Calculated properties

Formula	Symmetry	Theory	Remark	Formation energy [eV per atom]	measured
cubic Al1 Ir2 Nb1	Fm$\bar{3}$m	RPA@r2SCAN	-	-0.5	-
rhombohedral Mo2 N1	R$\bar{3}$m	TPSS	-	-0.3	Mo2 N1 (I41/amd): formation enthalpy = -81.89 kJ/mol (powder, 298 K, combustion calorimetry)
MoCu	P21/m	PBEsol	-	0.2	-
Sc$_{2}$MgSe$_{4}$ spinel	-	r²SCAN	-	-1.8	-
tetragonal Ge1 Ni2 Pd2 Si1	P4mm	r²SCAN	-	-0.5	-
monoclinic Ba5 Se4 Sr1 Te2	C2/m	BEEF-vdW	-	-2.0	-
tetragonal Ca2 O1 Te1	I$\bar{4}$2d	r2SCAN+D3(BJ)	-	-2.4	-
trigonal Au2 P2 Zr1	P$\bar{3}$m1	WC	-	-0.4	-
trigonal Pt1 Se3 Te1 Ti1	P3m1	vdW-DF2	-	-0.7	-
triclinic Hg4 S3 Se5 Zn4	P1	MACE-MPA-0 (machine-learned potential)	-	-0.5	-
Sc3N2S	Immm	SOGGA11	-	-1.7	-
W6AlSi	Pm-3	rev-vdW-DF2	-	-0.1	-
orthorhombic Al1 As2 Ga3 Sb2	Cmm2	r²SCAN	-	-0.3	-
orthorhombic Ba1 Ca1 Hg1 Sb2	Cmc2$_{1}$	r²SCAN	-	-1.0	-
orthorhombic Cd2 S1 Se2 Te1 Zn2	Amm2	PBEsol	-	-0.5	-
trigonal Pt2 S1 Se5 Zr1	P3m1	TM	doubtful: it includes the strain energy of another functional's geometry	-0.7	-
trigonal Al4 In2 P3 Sb3	P3m1	r2SCAN+D3(BJ)-ATM+SOC	doubtful: it includes the strain energy of another functional's geometry	-0.3	-
triclinic Ga1 In3 S4 Te2	P1	PBEsol	-	-0.4	-
tetragonal B1 Ga3 P4	P$\bar{4}$m2	r²SCAN	-	-0.3	-
tetragonal Be1 Cd1 Ge2 Sb4	I$\bar{4}$	r2SCAN+SOC	-	0.0	-
Co4Ga3Ge	P4/mmm	r²SCAN	-	-0.1	-
trigonal Mg3 S1 Se2	P3m1	HSE06	-	-1.5	-
SnZrCl6	R-3	SOGGA	-	-1.5	-
monoclinic Ca1 O3 Pb1	C2/m	WC	doubtful: it includes the strain energy of another functional's geometry	-1.8	-